## TiWN2 (space group No. 166)
GGA-PBEsol results
unit-cell edge length a: 2.977 angstrom
lattice constant c: 15.02 angstrom
ρ: 11.22 g/cc
mean nearest-neighbour (NN) spacing: 2.110 angstrom
shortest Ti–X distance (X in the first shell): 2.093 angstrom
longest center-to-vertex distance in the Ti coordination polyhedron: 2.093 angstrom

## Y2ZrSiO7 (space group No. 8)
MACE-MPA-0 (machine-learned potential) results
Hill shear modulus: 37.58 GPa
Young's modulus (Voigt–Reuss–Hill average): 100.3 GPa
isotropic Poisson ratio (VRH): 0.335
longitudinal acoustic velocity (polycrystalline average): 6.080 km/s
polycrystalline transverse sound velocity: 3.029 km/s
Debye temperature derived from elastic moduli: 409.6 K

## GaAlP2 (space group P3m1)
GFN1-xTB (tight binding) results
cell volume per atom: 22 Å³ per atom

## HgSO4 (space group No. 31)
SevenNet-0 (machine-learned potential) results
cell volume per atom: 14 Å³ per atom
lab value: volume = 12.59 Å³/atom (diffraction)

## ScCu2InO4 (space group P2/m)
WC results
computed E_g^dir: 1.259 eV

## TlInN2 (space group P3m1)
PET-MAD-S 1.6 (machine-learned potential) results
remark: without LO-TO splitting
maximum zone-center phonon frequency (no LO-TO splitting): 563 1/cm

## YScTaNbO8 (space group No. 3), ε_[001] = -2.4%, uniaxial
r²SCAN results
unit-cell edge length a: 5.035 angstrom
lattice parameter b: 5.686 angstrom
lattice constant c: 5.058 angstrom
ρ: 6.151 g/cc
mean nearest-neighbour (NN) spacing: 1.954 angstrom
shortest O–X distance (X in the first shell): 1.869 angstrom

## TiSn2SiO8 (space group No. 156)
r²SCAN results
m_h* (harmonic average over directions): 3.112 m₀

## ordered Sc0.8In0.2N (space group No. 12), +1% (001) biaxial strain
GGA-PBEsol results
m_h* (harmonic average over directions): 0.561 m₀
energy relative to the unstrained structure: 2.857 meV/atom
average in-plane normal stress (+ tensile, − compressive): 4.106 GPa

## BeAg4O6 (space group No. 166)
SevenNet-l3i5 (machine-learned potential) results
cell volume per atom: 15 Å³ per atom

## Rh
GGA-PBEsol results
density of states within about 0.2 eV of the Fermi energy: 1.282 states/eV per atom
avg. Fermi velocity v_F: 6.201 10⁵ m/s
Hill shear modulus: 177.1 GPa
Young's modulus (Voigt–Reuss–Hill average): 443.1 GPa
elastic stiffness coefficient c11: 473.9 GPa
elastic stiffness coefficient c12: 207.9 GPa
lab value: shear modulus = 150 GPa (fcc), Young's modulus = 386 GPa (fcc), C11 = 413 GPa (fcc, 300 K), C12 = 194 GPa (fcc, 300 K)

## Cd7SeSTe5 (space group No. 8), lattice parameters set to Hg7SeSTe5 values
r²SCAN results
CBM effective mass: 0.09 m₀

## LiAgGeO3 (space group No. 25), under uniaxial strain of +1% in the [001] direction, other dimensions fixed
HSE06@PBE results
computed E_g^dir: 2.513 eV

## ordered FeGe0.25Si0.75 (space group No. 146), +2% (0001) biaxial strain
GGA-PBE results
energy relative to the unstrained structure: 11.61 meV/atom
average in-plane normal stress (+ tensile, − compressive): 7.770 GPa

## Sr2TiRuO6 (space group No. 87), -0.8% (001) biaxial strain
GGA-PBEsol results
cell volume per atom: 12 Å³ per atom

## WCrO6 (space group P4/mmm)
MACE-MPA-0 (machine-learned potential) results
elastic stiffness coefficient c44: 48.20 GPa

## SrSnO2 (space group No. 99)
optB88-vdW results
remark: doubtful: the cell is unstable against strain in DFT
Hill shear modulus: 19.95 GPa
Young's modulus (Voigt–Reuss–Hill average): 51.44 GPa
elastic stiffness coefficient c11: 94.32 GPa
elastic stiffness coefficient c12: 71.64 GPa
elastic stiffness coefficient c13: 34.95 GPa
elastic stiffness coefficient c33: 27.38 GPa

## beta′-NbRu
PET-OMat-S (machine-learned potential) results
cell volume per atom: 16 Å³ per atom
lab value: volume = 15.21 Å³/atom (diffraction)

## FeMnCdPb (space group P4mm), at 3 GPa
GGA-PBEsol results
cell volume per atom: 17 Å³ per atom

## PdPtSbI (space group No. 156)
r²SCAN results
density of states within about 0.2 eV of the Fermi energy: 0.431 states/eV per atom
avg. Fermi velocity v_F: 4.719 10⁵ m/s

## Sr2ZrNbO6 (space group No. 123)
GGA-PBE results
formation energy per atom: -3.0 eV/atom

## CsW2O6 (space group No. 227), +2% (001) biaxial strain
PW91 results
density of states within about 0.4 eV of the Fermi energy: 0.504 states/eV per atom

## beta-Li3PO4 (space group Pmn21), +2.4% uniaxial strain along [001]
rSCAN results
CBM effective mass: 0.60 m₀

## PbGe4Se3Te2 (space group No. 160), +1.2% (0001) biaxial strain
optB88-vdW results
cell volume per atom: 28 Å³ per atom